Crystal, Space group, Case, lab value, Theory, Remark, Result
monoclinic C₃₀H₁₀F₆N₂O₄S₂, "P2₁/c, #14", at 2 GPa, -, r2SCAN+D3(BJ), without LO-TO splitting, highest zone-center phonon frequency 3263 cm⁻¹
monoclinic Y₄Pt₄Ga, "C2/m, #12", -, -, r²SCAN, -, elastic Debye temperature 201.7 K
tetragonal Sr₃Ru₂O₇, -, (110)-plane biaxial strain: -2%, "unstrained Sr3Ru2O7 (I4/mmm): a = 3.887, c = 20.732 Å (295 K, powder X-ray diffraction)", r²SCAN, -, lattice constant a 3.933 Å; lattice constant c 19.89 Å; density 6.231 g/cm³; mean distance to the nearest neighbour 2.094 Å; shortest distance from Sr to its first shell of neighbours 2.372 Å; longest distance from Sr to its first shell of neighbours 2.844 Å
Ag2YGaGeO6, C2, at 6 GPa, -, HSE, -, computed band gap 2.9 eV